formula	symmetry	case	experiment	theory	remark	calculated E_gap [eV]
Mn₃Co	Pm3̄m	-	-	r2SCAN+rVV10	doubtful	0.0
HfNb₂Mo₃	Amm2	-	-	HSE06	-	0.0
LiAlS₂ (lithium aluminum disulfide)	R3̄m	-	-	r2SCAN+D4	-	2.4
BeCdGe₂As₄	I4̄	-	-	LDA	-	0.3
Li₂AgBiBr₆	R3	ε_biax = +1% in the (0001) plane	-	LDA	-	2.4
Ti2Rh	I4/mmm	-1% uniaxial strain along [001]	unstrained Ti2Rh (phase not stated): band gap 0 eV (a metal, no gap)	PBEsol	-	0.0
PdCu₄Bi	F4̄3m	-	-	PBEsol	-	0.0
2H-WSe2	P63/mmc	+3% shear strain between [11-20] and [0001]	unstrained WSe2 (P63/mmc): band gap 1.22 eV (indirect)	v2-sregTM	-	1.0
CaAgSeI	R-3m	-	-	HSE06+D3	-	2.5
Ti (titanium)	P6/mmm	-1.5% [0001] uniaxial strain	unstrained Ti (hexagonal): band gap 0 eV (a metal, no gap)	HSE06	-	0.0
RuAuF6	R-3	-	-	HSE06	not the ground state	1.8
Nb₃Pd	Pm3̄n	with the lattice vectors of V₃Pd	-	HSE06	-	0.0
Ga₂SiS	I4̄2d	-	-	HSE06	-	2.1
K₂CdZrO₄	I4̄	-	-	vdW-DF3-opt2	-	2.6
Al₃Bi₂SbO₆	C2/m	-	-	LDA	-	0.0
AlNbO4	P21212	-	-	HSE06	-	3.8
KLiPdCl6	P312	-	-	DD-RSH-CAM	-	4.3
CsRbTl2Hg2S4	P2	+1% biaxial strain in the (001) plane, other dimensions held	-	HSE06	-	2.3
BeCu2SiS4	I-42m	+2% biaxial strain in the (100) plane	-	AM05	-	1.5
Li₂CdSiSe₂STe	Cm	ε_biax = +2.4% in the (001) plane	-	GLLB-SC	-	2.6
Pt₂Au₃	R3̄m	ε_biax = -2% in the (0001) plane	-	HSE06	-	0.0
N	C2221	-	N2 (Pa-3): optical gap 8.5 eV (film, 6 K, VUV absorption)	HSE06+D3	-	9.6
La2SnSe4	C2/m	-	-	HISS+SOC	-	1.7
Ga₃P₂Sb	Imm2	-	Ga3P2Sb (alloy, F-43m): band gap 1.7 eV (film, spectroscopic ellipsometry)	PBEsol	-	0.6
Sc₂MnIr₂Sn	P3̄m1	-	-	HSE06	-	0.0
Bi2Se2Te	Immm	-	Bi2Se2Te (alloy, R-3m): band gap 0.25 eV (ARPES at 10-80 K)	TM	-	0.5
CoNi₃Cu₂Sn₂	Fmmm	external pressure of 6 GPa	-	WC	-	0.0
Ba₂IrCu	Amm2	-	-	r2SCAN	-	0.0
BeZnPb2SbPAs2	P1	-	-	r2SCAN	-	0.0
LiBaScAs2	I-4m2	-	-	HSE06	-	1.2
ScPt2Ag	P4/mmm	-	-	optB88-vdW	-	0.0
ZrMo2NbN4	P4/mmm	on the lattice of ZrTi2NbN4	-	HSE06	-	0.0